Calculated properties

formula	symmetry	case	theory	remark	result	measured
GeC$_{3}$O$_{8}$	C2	+3% uniaxial strain along [100], other dimensions held	DFT-LDA	-	hole mass (harmonic mean over directions) 1.984 m_e	-
Ti$_{2}$NbN$_{3}$	C2/m	-	PET-MAD-S 1.6 (machine-learned potential)	-	bulk modulus 259 GPa	-
Li$_{2}$PbMgP$_{2}$O$_{8}$	P-3	+0.8% uniaxial strain along [11-20]	CHGNet 0.3.0 (machine-learned potential)	-	volume 11.3 Å³/atom	-
Cu$_{2}$InAlO$_{4}$	Imm2	-3% biaxial strain in the (100) plane, other dimensions held	DFT (PBEsol)	-	mean electron effective mass 0.62 m_e	-
Tb2Fe3Ge2Si3	Ibam	-	DFT (PBE)	-	lattice constant a 9.410 Å; lattice constant b 11.96 Å; lattice constant c 5.508 Å	-
ReO3	P6322	-	DFT (PBE)	-	volume 11.5 Å³/atom	ReO3 (Pm-3m): volume 13.02 Å³/atom (diffraction)
GeSi$_{5}$C$_{6}$	P3m1	-	DFT (r2SCAN)	-	theoretical band gap 2.09 eV	-
ZrNbCSi	R3m	-	SevenNet-l3i5 (machine-learned potential)	without LO-TO splitting	highest zone-center phonon frequency 545 cm-1	-
GeSiO4	Cmmm	-	GW (G0W0 from PBE)	-	theoretical smallest direct gap 5.185 eV	-
Al4TeSeS2	P3m1	P = 1.5 GPa	PET-OMAD-S+D3(BJ) (machine-learned potential)	-	lowest optical phonon at the zone centre (negative if imaginary) 34.06 cm⁻¹	-
HfZrN$_{2}$	P-6m2	+0.8% uniaxial strain along [1-100]	DFT (PBEsol)	-	density of states within about 0.2 eV of the Fermi level 0.256 states/eV per atom; energy relative to the unstrained cell 1.024 meV/atom; uniaxial stress, positive in tension 3.710 GPa	-
Co$_{4}$GeSi$_{3}$	R3	at 2.5 GPa	DFT (PBE)	-	lattice constant a 6.297 Å; lattice constant c 7.772 Å; density 7.328 g/cm³; mean distance to the nearest neighbour 2.325 Å; shortest distance from Ge to its first shell of neighbours 2.363 Å; longest distance from Ge to its first shell of neighbours 2.776 Å	-